| Compound | Space group | Theory | Result | lab value |
|---|---|---|---|---|
| Mg2PN3 | Cmc21 | RS-DDH | calculated widest gap in the density of states around EF 5.860 eV; calculated highest occupied to lowest unoccupied eigenvalue gap 5.860 eV | band gap = 5.0 eV (powder, diffuse reflectance) |
| Ag4TeSe2S3 | C2/m, No. 12 | HSE06 | density of states within about 0.4 eV of the Fermi energy 0.413 states/eV per atom | - |